Simulation summary

| crystal | symmetry | system | method | remark | result | measured |
|---|---|---|---|---|---|---|
| Hf4C3Si | P63/mmc | - | PET-MAD-S 1.6 (machine-learned potential) | - | lowest optical phonon at the zone centre (negative if imaginary) 38.33 cm⁻¹ | - |
| Pb2FeTaO6 | P4/mmm | +0.8% biaxial strain in the (001) plane | DFT-r2SCAN | not the ground state | density of states within about 0.2 eV of the Fermi level 0.068 states/eV per atom; spin polarisation near the Fermi level -42.16 %; largest spin moment on one atom 3.904 μB | unstrained Pb2FeTaO6 (alloy, R3m): ordered moment = 3.08 μB (for Fe, 10 K, neutron powder diffraction) |
| CuFe | P-6m2 | on the lattice of NiFe | SCAN | - | density of states within about 0.2 eV of the Fermi level 0.595 states/eV per atom; mean Fermi velocity 4.502 10⁵ m/s; spin polarisation near the Fermi level -48.45 %; largest spin moment on one atom 2.698 μB | unstrained Fe0.5Cu0.5 (alloy, Fm-3m): ordered moment = 2.35 μB (for Fe, low-temperature saturation magnetization) |
| PbAl2TiO6 | P-3m1 | on the lattice of PbAl2SiO6 | vdW-DF-cx | doubtful | density of states within about 0.2 eV of the Fermi level 0.146 states/eV per atom | - |